Calculated properties

1. GaIn3Te2Se2, sheet, uniaxially strained in-plane by +2%, normal to a shortest lattice vector, remaining dimensions unchanged: LDA calculated E_g^dir 1.165 eV
2. CdTe: PET-MAD-S 1.6 (machine-learned potential) (remark: without LO-TO splitting) ω_max(Γ) 132 cm-1; vs measured: highest zone-centre phonon 141 cm⁻¹ (Raman scattering)
3. monoclinic WTa2CN2 in Pm, monoclinic, under uniaxial strain of +3.6% in the [001] direction: AM05 calculated bandgap 0.0 eV
4. orthorhombic AgNi4Co2Fe in Pmm2, orthorhombic: PBEsol heat of formation 0.1 eV/atom
5. trigonal Zn3SeTe2 in P3m1, trigonal: PBEsol+D3 heat of formation -0.3 eV/atom
6. tetragonal SnCdTl2Te4 in I-42m, tetragonal: PBE hole effective mass (harmonic mean over directions) 0.444 mₑ
7. Sn6SSe5 in Amm2, -2% biaxial strain in the (001) plane: rev-vdW-DF2 first-shell Sn bond distance (max.) 2.989 Å, perpendicular strain ε_⊥ along the (001) normal 0.703 %
8. monoclinic Ge2Sc2SeTe4 in Cm, monoclinic: LDA heat of formation -0.8 eV/atom